Calculated properties

Q: What does rVV10 give for Ti3TeO5 [P31m]?
A: The computed energy band gap is 1.29 eV.

Q: What does LDA give for Ti4LiCu [Cmmm, #65] (remark: doubtful: it includes the strain energy of another functional's geometry)?
A: The heat of formation is 0.05 eV/atom.

Q: What does vdW-DF3-opt1 give for tin disulfide [Ibam, #72]?
A: The computed minimum direct band gap is 1.894 eV.
Experimentally, SnS2 (P-3m1) has a smallest direct gap of 2.88 eV (optical measurement).

Q: What does PBEsol give for La3Al [Pm-3m]?
A: The DOS within ~0.2 eV of EF is 1.283 states/eV per atom, the Fermi-surface average of vF is 3.358 10⁵ m/s, the isotropic shear modulus μ (Hill approximation) is 22.81 GPa, the VRH Young's modulus is 58.24 GPa, the single-crystal elastic constant C11 is 64.57 GPa and the single-crystal elastic constant C12 is 32.84 GPa.

Q: What does MACE-MPA-0 (machine-learned potential) give for Cu2CdSiS2Te2 [C2, #5]?
A: The incompressibility is 52 GPa.

Q: What does PBEsol give for InAl4PAs4 [R3m, #160] (uniaxial strain ∥ [0001]: +1.5%, transverse dimensions constant) (remark: doubtful)?
A: The low-frequency dielectric constant is 12.5.

Q: What does LDA give for In2GaP3 [I-4m2]?
A: The atomic volume is 23.0 Å^3/atom.

Q: What does MS1 give for In2Al2AsSb3 [P-4m2]?
A: The heat of formation is -0.20 eV/atom.

Q: What does LDA give for Sr3Cu2AgAs3 [R32]?
A: The DOS within ~0.4 eV of EF is 0.227 states/eV per atom.

Q: What does PBEsol give for ZrIrCu [Cmcm]?
A: The incompressibility is 193 GPa.

Q: What does r²SCAN give for SrZn2P2 [P-3m1] (at 3 GPa)?
A: The average electron effective mass is 0.33 m_e.

Q: What does r²SCAN give for KAgO2 [C2/c, #15]?
A: The max. Γ phonon freq. (computed cell) is 595.8 cm-1.